First-principles data

Within DFT (r2SCAN), MnCo2Sn [Fm-3m] (+1% uniaxial strain along [110]) is found to have a magnetic moment of 1.31 μB/atom. Experimentally, unstrained MnCo2Sn (Fm-3m) has a saturation moment per atom of 1.27 μB (saturation magnetisation).
Within OFR2, Hf3SSe2Te3 [P3m1] (biaxial ε_∥ = -1.6%, (0001) plane) is found to have a DOS near E_F (about ±0.2 eV) of 0.208 states/eV per atom.
Within DFT (PBEsol), Cu3Sn [P6_3/mmc] is found to have a density ρ of 9.271 g/cm^3, an average nearest-neighbor distance ⟨d_NN⟩ of 2.601 Å, an a-axis lattice constant of 5.508 Å, a c of 4.218 Å and a mean distance d_avg of the 12 nearest atoms from the Cu site of 2.688 Å. As measured, Cu3Sn (orthorhombic Cu3Ti type, Pmmn) has a density of 8.9 g/cm³.
Within DFT (PBEsol), KTaN2 [Fd-3m] (remark: doubtful) is found to have a hole conductivity effective mass (directional harmonic mean) of 0.510 m₀.
WSi [P2_13] (+1.5% [111] uniaxial strain) was studied in DFT-LDA, where its DOS near E_F (about ±0.2 eV) equals 0.556 states/eV per atom.
Within PBE0, indium(III) arsenide [Pa-3] is found to have a calculated lowest direct band-gap energy E_dir of 0.672 eV. When InAs (F-43m) is measured, the band gap is 0.36 eV (300 K).
TiTaCr2N4 [Pmm2] (pressure: 4.5 GPa) was studied in WC, where its magnetic moment equals 0.48 μB/atom.
Within DFT (PBEsol), Pb3HgTe4 [P4/mmm] (at 6 GPa) (remark: doubtful: two programs disagree under PBEsol) is found to have a refractive index n (λ = 589 nm) of 4.060.
Within DFT (r2SCAN), FePtPdNi [P2/m] is found to have a mean atomic volume of 13.5 Å³ per atom.
Within hybrid DFT (HSE06), K2ZrCl4Br2 [I4/m] is found to have a ΔH_f of -2.00 eV atom⁻¹.
Sr6Ca6SnSi5 [P-6] (+1.5% biaxial strain in the (0001) plane) was studied in DFT (r2SCAN), where its lattice strain Δd/d_0 of the (0001) planes equals -0.927 %.
Within PET-OMAD-S (machine-learned potential), Mg2Pb3S3Se2 [Imm2] (-1% biaxial strain in the (001) plane) is found to have a mean atomic volume of 23.4 Å³ per atom.
Sr2SnTe3 [P-3m1] was studied in hybrid DFT (HSE06), where its calculated lowest direct band-gap energy E_dir equals 1.865 eV, its hole conductivity effective mass (directional harmonic mean) equals 0.551 m₀, its Voigt–Reuss–Hill shear modulus equals 22.46 GPa, its aggregate Young's modulus Y (VRH) equals 56.03 GPa, its single-crystal elastic constant C11 equals 64.43 GPa and its single-crystal elastic constant C12 equals 17.95 GPa.
B2S2O9 [C2] (biaxial ε_∥ = +1.5%, (001) plane) was studied in rev-vdW-DF2, where its effective mass of electrons equals 0.68 m₀.
Rh5Cu2 [Immm] was studied in DFT (r2SCAN), where its ΔH_f equals 0.05 eV atom⁻¹.
Within hybrid DFT (HSE06), W2TaSe4Te2 [P3m1] is found to have a calculated band gap of 0.00 eV.